Simulation summary

- YCd4 [No. 51]: r2SCAN meta-GGA volume per atom 23.2 Å^3/atom
- Gd6As2P3Te [C2/m]: MACE-MPA-0 (machine-learned potential) volume per atom 25.3 Å^3/atom
- Mn2Al [No. 139], -1% biaxial strain parallel to (110): MACE-MPA-0 (machine-learned potential) volume per atom 11.5 Å^3/atom
- Hf2ZrSn2S10 [No. 164]: r2SCAN+D3(BJ) volume per atom 22.6 Å^3/atom
- HfSiO4 (hafnium silicate) [No. 216]: SevenNet-l3i5 (machine-learned potential) volume per atom 23.4 Å^3/atom; vs experimental value: HfSiO4 (I41/amd): volume = 10.73 Å³/atom (diffraction)
- KH2PO3S [Cm], +2% biaxial strain in the (001) plane: PET-OMat-S (machine-learned potential) volume per atom 15.5 Å^3/atom; vs experimental value: unstrained KH2PO3S (Cm): volume = 14.40 Å³/atom (293 K, diffraction)
- C7H6FN3O4S2 [No. 1], +2.4% biaxial strain parallel to (001): PET-OMAD-S+D3(BJ) (machine-learned potential) volume per atom 11.2 Å^3/atom
- ScGe3O6H3 [No. 160]: DFT (PBEsol) volume per atom 13.4 Å^3/atom
- Co2Cu2Ni [No. 2]: MACE-MPA-0 (machine-learned potential) volume per atom 11.3 Å^3/atom
- NbTe (niobium monotelluride) [No. 194]: DFT (PBEsol) volume per atom 22.8 Å^3/atom
- Ru3Ni [No. 25], +0.75% biaxial strain parallel to (001): DFT (PBEsol) volume per atom 12.8 Å^3/atom
- Ba2Mg2As2O [No. 139]: DFT (PBEsol) volume per atom 23.1 Å^3/atom
- Ir3Si [No. 225]: MACE-MPA-0 (machine-learned potential) volume per atom 14.4 Å^3/atom
- ZrGeO4 (zirconium germanate) [No. 166]: DFT-LDA volume per atom 9.8 Å^3/atom; vs experimental value: ZrGeO4 (I41/a): volume = 10.41 Å³/atom (diffraction)
- LiMgPt3Si [No. 160]: r2SCAN meta-GGA volume per atom 15.7 Å^3/atom
- Li14Mn2O9 [No. 147], +1% biaxial strain parallel to (0001): MACE-MPA-0+D3(BJ) (machine-learned potential) volume per atom 9.5 Å^3/atom